Simulation summary

crystal; space group; case; expt.; functional; remark; highest zone-center phonon [cm-1]
MgSc₂HfN₄; P2/m; uniaxial [100] strain of +3%, laterally clamped; -; r²SCAN; without LO-TO splitting; 664
SrCaCd₂Sn₂; P3m1; -; -; PET-OMAD-S (machine-learned potential); without LO-TO splitting; 174
Mg3SSe2; P3m1; -; -; PBEsol; without LO-TO splitting; 373
CsCl-type nickel monoaluminide; -; +1.5% [110]/[001] shear strain; -; PBEsol; without LO-TO splitting; 314
palladium ditelluride (PdTe₂); P3̄m1; uniaxial strain ε = -2.25% along [0001]; -; PET-OMat-S (machine-learned potential); without LO-TO splitting; 175
ordered Hf₃Te₀.₅Se₁.₅; Amm2; biaxially strained by +0.5% in the (001) plane; -; rVV10; without LO-TO splitting; 192
Ti₂W₇; P3̄m1; -; -; PBEsol; without LO-TO splitting; 294
KNbO3; P4mm; -; KNbO3 (orthorhombic perovskite, Amm2): highest zone-centre phonon = 602 cm⁻¹ (ceramic, 300 K, Raman scattering); r2SCAN+D3(BJ)-ATM; without LO-TO splitting; 610